Y3IrCuNiAl3 (P-62c, #190) by SevenNet-0 (machine-learned potential) → polycrystalline transverse sound velocity 1.864 km/s, Debye temperature (elastic) 234.6 K
Na2BrI (P4/mmm) by PBEsol+D3 → polycrystalline transverse sound velocity 1.786 km/s, Debye temperature (elastic) 193.6 K
InAlAsSb (Pmc21, #26) by DFT (PBEsol) → polycrystalline transverse sound velocity 2.337 km/s, Debye temperature (elastic) 254.3 K
Al7P4Sb3 (R3, #146) by DFT (PBEsol) → polycrystalline transverse sound velocity 3.315 km/s, Debye temperature (elastic) 381.9 K
CaNiSi2 (calcium nickel silicide) (Cmmm, #65) by HISS → polycrystalline transverse sound velocity 4.386 km/s, Debye temperature (elastic) 567.4 K
La2MnPd3P4 (P-4m2) by DFT (PBEsol) (remark: not the ground state) → polycrystalline transverse sound velocity 2.679 km/s, Debye temperature (elastic) 345.1 K
SnSi4C5 (Cm) by GFN1-xTB (tight binding) → polycrystalline transverse sound velocity 5.405 km/s, Debye temperature (elastic) 788.5 K
CdSbSe2Cl (C2/m, #12) by r2SCAN meta-GGA → polycrystalline transverse sound velocity 1.753 km/s, Debye temperature (elastic) 193.1 K
CsTlCu2Br4 (cesium thallium copper bromide) (I222, #23) by DFT (PBEsol) → polycrystalline transverse sound velocity 0.734 km/s, Debye temperature (elastic) 76.56 K
Ba2Cu2Cd2O5 (barium copper cadmium oxide) (C2/m, #12) by r2SCAN meta-GGA → polycrystalline transverse sound velocity 1.871 km/s, Debye temperature (elastic) 252.8 K
Zr3GeP (P-1) by PET-OMAD-S (machine-learned potential) → polycrystalline transverse sound velocity 2.586 km/s, Debye temperature (elastic) 320.1 K
IrPt4Ni3 intermetallic (I4/mmm, #139) by DFT (PBEsol) → polycrystalline transverse sound velocity 2.498 km/s, Debye temperature (elastic) 351.8 K
Ti5Ir intermetallic (P4/mmm, #123) by DFT (PBEsol) → polycrystalline transverse sound velocity 2.882 km/s, Debye temperature (elastic) 381.8 K
CrB-type YGe (Cmcm) by HSE06 hybrid DFT → polycrystalline transverse sound velocity 3.204 km/s, Debye temperature (elastic) 372.6 K
CdGePAs (Pc) by PET-OMAD-S (machine-learned potential) → polycrystalline transverse sound velocity 2.418 km/s, Debye temperature (elastic) 280.9 K
GdScCu4 intermetallic (P21/m, #11) by SevenNet-l3i5 (machine-learned potential) → polycrystalline transverse sound velocity 1.502 km/s, Debye temperature (elastic) 197.4 K
BAl3P3As (P3m1, #156) by DFT (PBEsol) → polycrystalline transverse sound velocity 4.019 km/s, Debye temperature (elastic) 501.3 K
TiNiCu2 (P21/m) by r2SCAN meta-GGA → polycrystalline transverse sound velocity 2.464 km/s, Debye temperature (elastic) 357.5 K
NbMn8Co3 intermetallic (P3m1, #156) by DFT (PBEsol) → polycrystalline transverse sound velocity 3.526 km/s, Debye temperature (elastic) 526.2 K
silver aluminum sulfide (R3m, #160) by DFT (PBEsol) → polycrystalline transverse sound velocity 2.083 km/s, Debye temperature (elastic) 267.7 K
Al2SiO5 (Cmcm, #63) by DFT (PBEsol) → polycrystalline transverse sound velocity 5.812 km/s, Debye temperature (elastic) 915.8 K [expt.: Al2SiO5 (Pnnm): transverse speed of sound 5.65 km/s (Voigt average of Brillouin elastic constants of Vaughan and Weidner); Al2SiO5 (sillimanite, Pnma): Debye temperature 772 K (from elastic constants)]
Ni3Pd intermetallic (I4/mmm, #139) by r2SCAN meta-GGA → polycrystalline transverse sound velocity 2.949 km/s, Debye temperature (elastic) 432.2 K
V2CrIr9 intermetallic (P4/mmm, #123) by DFT (PBEsol) → polycrystalline transverse sound velocity 3.521 km/s, Debye temperature (elastic) 486.2 K
Sc4AsTeSe3 (P1), P1 order by PET-OMAD-S (machine-learned potential) → polycrystalline transverse sound velocity 2.824 km/s, Debye temperature (elastic) 329.1 K
Fe2NiZnN (iron nickel zinc nitride) (P4/mmm, #123) by DFT (PBEsol) → polycrystalline transverse sound velocity 3.451 km/s, Debye temperature (elastic) 525.6 K
Cu2CdGeSeS3 (P1), P1 order with 50% unlike pairs by MACE-MPA-0 (machine-learned potential) → polycrystalline transverse sound velocity 2.152 km/s, Debye temperature (elastic) 259.6 K
GaAlPSb (Pmc21) by DFT (PBEsol) → polycrystalline transverse sound velocity 2.919 km/s, Debye temperature (elastic) 333.8 K
CaPO3 (R-3, #148) by DFT (PBEsol) → polycrystalline transverse sound velocity 3.541 km/s, Debye temperature (elastic) 548.7 K
titanium orthosilicate (Cmmm, #65) by DFT (PBEsol) → polycrystalline transverse sound velocity 5.935 km/s, Debye temperature (elastic) 939.7 K
Mg3Co4Ga (P4/mmm) by DFT (PBEsol) → polycrystalline transverse sound velocity 3.242 km/s, Debye temperature (elastic) 458.1 K
AgCd2AlS4 (silver cadmium aluminum sulfide) (Aem2, #39) by SevenNet-0 (machine-learned potential) → polycrystalline transverse sound velocity 1.938 km/s, Debye temperature (elastic) 225.4 K
ordered In0.5Sc0.5N (Pmc21, #26) by DFT (PBEsol) → polycrystalline transverse sound velocity 2.880 km/s, Debye temperature (elastic) 393.2 K